DFT results

epsilon-FeSi [P213]; rVV10; sound velocity, longitudinal 7.98 km s⁻¹; transverse acoustic velocity 4.73 km s⁻¹; Debye characteristic temperature 698 K; vs measured: Debye temperature = 680 K (B20, from elastic constants)
orthorhombic Ga2SnGeS6 [Fdd2]; rVV10; calculated VBM–CBM gap 1.1 eV
rhombohedral bismuth iodide, geometry optimized at the r²SCAN+rVV10 level; QSGW; calculated VBM–CBM gap 3.9 eV; vs measured: band gap = 1.67 eV
monoclinic gadolinium calcium oxoborate [Cm]; r²SCAN; magnetic moment 0.4 Bohr magnetons per atom
orthorhombic La2ZrS5 [Pnma]; r²SCAN; V/N 22 Å^3/atom; vs measured: volume = 21.71 Å³/atom (100 K, diffraction)
Mn3O4 [I41/amd]; r2SCAN+D3 (remark: D3 may have made this false); site-resolved spin magnetic moment of Mn 3.90 μ_B; vs measured: ordered moment = 4.65 μB (for Mn, the largest, on the Mn²⁺ site, at 4.2 K, by neutron diffraction)
cubic Co2MnSn [Fm-3m]; MACE-MPA-0 (a learned potential that was trained on PBE), at its own relaxed structure and not DFT's; formation energy per atom -0.1 eV/atom; vs measured: formation enthalpy = -62.41 kJ/mol (powder, 298 K, high-temperature direct synthesis calorimetry)
2H-molybdenum(IV) selenide; PBE+D3; calculated minimum direct energy gap 1.46 eV; vs measured: smallest direct gap = 1.47 eV (single crystal, optical absorption)
NaAlGe [P4/nmm]; SCAN; formation energy per atom -0.2 eV/atom
scacchite (manganese dichloride); r²SCAN; energy of cohesion 3.56 eV/atom; vs measured: cohesive energy = 240.4 kcal/mol
chalcopyrite silver gallium diselenide [I-42d], at the r2SCAN geometry; HISS; calculated VBM–CBM gap 1.8 eV; vs measured: band gap = 1.83 eV
zircon-type bismuth orthovanadate; BLYP; C33 242 GPa; C44 33.6 GPa; C66 12.1 GPa
inverse spinel magnesium ferrite [Imma]; r2SCAN+rVV10; formation energy per atom -2.1 eV/atom; vs measured: MgFe2O4 (α, cubic, Fd-3m): formation enthalpy = -1428 kJ/mol
tetragonal Fe2Ge3 [P-4c2]; vdW-DF2; a-axis lattice constant 5.737 angstrom; cell length c 9.457 angstrom; vs measured: a = 5.585, c = 8.94 Å
CrC6O6 [Pnma]; GGA-PBEsol; formation energy per atom -0.7 eV/atom
CsCl-type CsI [Pm-3m]; GGA-PBEsol; a-axis lattice constant 4.507 angstrom; vs measured: a = 4.568 Å (CsCl structure, 299 K)